We ran MN15-L on FrRb2TaO4 (I-42m) and found that its calculated Eg is 3.3 eV.
When CaNbB4 (P6/mmm) is calculated with AM05, the V/N is 10 Å³ per atom.
We ran HISS on Heusler MgYZn2 and found that its mean density of states in a window of roughly ±0.2 eV centred on EF is 0.310 states/eV per atom and its mean Fermi velocity ⟨vF⟩ is 8.699 10⁵ m/s.
We ran optB86b-vdW on W2Ni (I4/mcm) and found that its formation energy from the elements is 0.1 eV/atom.
When MgY2F8 (C2/m) (+3% uniaxial strain along [010], other dimensions held) is calculated with DFT (r2SCAN), the mean nearest-neighbor separation is 2.053 Å, the smallest first-neighbour distance of magnesium is 1.891 Å and the longest Mg bond length in the first coordination shell is 2.038 Å.
We ran PET-OMat-S (machine-learned potential) on Ga4AlAs2Bi3 (Imm2) and found that its formation energy from the elements is -0.1 eV/atom.
We ran DFT (LDA) on Pt3SSe2Te3 (P3m1) (+3% uniaxial strain along [1-100]) (remark: doubtful) and found that its mean density of states in a window of roughly ±0.2 eV centred on EF is 0.351 states/eV per atom.
We ran hybrid DFT (HSE06) on LiGa2Ge (P4/mmm) and found that its calculated Eg is 0.0 eV.
When Zr3MoIn2C2 (P3m1) is calculated with DFT (r2SCAN), the electron-phonon resistivity at 300 K is 45 μΩ·cm.
When TiCo5 (Cmmm) is calculated with DFT (r2SCAN) (remark: doubtful), the V/N is 11 Å³ per atom.
We ran HISS+SOC on BiSbV2O8 (P2) (+4.5% isotropic strain within the (100) plane) and found that its calculated Eg is 3.9 eV.
We ran DFT (r2SCAN) on LuNbO4 (Cmcm) and found that its static dielectric constant is 10. As measured, LuNbO4 (C2/c) has a static permittivity of 17.4 (ceramic, microwave frequency (GHz)).
When SrCo2Ge2 (I4/mmm) (in the unit cell of SrRu2Ge2) is calculated with DFT (r2SCAN), the total magnetic moment per atom is 0.3 μ_B/atom.
We ran hybrid DFT (HSE06) on VInSbF6 (P3) (remark: doubtful: it relaxed to a cell whose proportions differ from the given one's by over 8%; without LO-TO splitting) and found that its maximum zone-center phonon frequency (no LO-TO splitting) is 505 1/cm.
When wolframite-type ScNbO4 (uniaxial strain ε = -2% along [001]) is calculated with hybrid DFT (HSE06), the calculated smallest direct gap is 5.309 eV, the total energy per atom referenced to zero strain is 3.288 meV atom⁻¹ and the σ_uniaxial (tensile > 0) is -4.505 GPa. As measured, unstrained ScNbO4 (monoclinic wolframite-type, P2/c) has a band gap of 4.8 eV (powder, UV-vis diffuse reflectance).
We ran hybrid DFT (HSE06) on TiCoSi (P4/nmm) (at p = 15 GPa) and found that its calculated Eg is 0.0 eV.
When ScInCaSe3 (Cmcm) is calculated with DFT (r2SCAN), the V/N is 27 Å³ per atom.
We ran B1WC on Be4TeO7 (F-43m) and found that its calculated Eg is 3.2 eV.
We ran HISS on TiSi5C6 (P3m1) and found that its V/N is 11 Å³ per atom.
We ran MACE-MPA-0 (machine-learned potential) on Ti2Pd3 (C2/m) (remark: without LO-TO splitting) and found that its maximum zone-center phonon frequency (no LO-TO splitting) is 210 1/cm.
When CdGaSbS (R3m) (-2.4% isotropic strain within the (11-20) plane) is calculated with hybrid DFT (HSE06), the lattice parameter a is 4.209 Å, the unit cell dimension c is 20.27 Å, the theoretical density is 5.276 g/cc, the mean nearest-neighbor separation is 2.448 Å, the smallest first-neighbour distance of gallium is 2.313 Å and the longest Ga bond length in the first coordination shell is 2.610 Å.
We ran hybrid DFT (HSE06) on VPd6In (P4/mmm) and found that its mean density of states in a window of roughly ±0.2 eV centred on EF is 0.346 states/eV per atom, its spin polarisation of the electronic states near the Fermi level is 51.19 % and its maximum local spin moment is 1.526 μ_B.
We ran rev-vdW-DF2 on Au2CuSn (R3m) (-1.5% isotropic strain within the (10-10) plane) and found that its mean density of states in a window of roughly ±0.2 eV centred on EF is 0.355 states/eV per atom, its mean Fermi velocity ⟨vF⟩ is 9.325 10⁵ m/s and its mean biaxial stress (tension positive) is -0.419 GPa.
When PdSi2 (Fm-3m) is calculated with PET-OMat-S (machine-learned potential) (remark: without LO-TO splitting), the maximum zone-center phonon frequency (no LO-TO splitting) is 239 1/cm.